Calculations on Ag2CdSiTeSe3 (Cm) with r²SCAN+rVV10 yield a shear modulus of 13 GPa and a Young's modulus of 37 GPa.

With r²SCAN+rVV10, we obtain for As1 S1 Sc1 (#62) a shear modulus of 64 GPa and a Young's modulus of 157 GPa.

Calculations on As2 Ni7 Sb1 (#139) with r²SCAN+rVV10 yield a shear modulus of 36 GPa and a Young's modulus of 101 GPa.

With r2SCAN meta-GGA, we obtain for L12 scandium trialuminide a shear modulus of 80 GPa and a Young's modulus of 186 GPa. Experimentally, it has a shear modulus of 68 GPa (L1_2, 298 K) and a Young's modulus of 166 GPa (295 K).

Calculations on CaHfS3 (Pnma) with r²SCAN+rVV10 yield a shear modulus of 46 GPa and a Young's modulus of 115 GPa.

Calculations on Al7 N8 Y1 (#8) with r2SCAN meta-GGA yield a shear modulus of 93 GPa and a Young's modulus of 240 GPa.

Calculations on O8 Tl1 V3 (#11) with r2SCAN meta-GGA yield a shear modulus of 15 GPa and a Young's modulus of 39 GPa.

Calculations on Ag4 Cu5 (#139) with r2SCAN meta-GGA yield a shear modulus of 32 GPa and a Young's modulus of 88 GPa.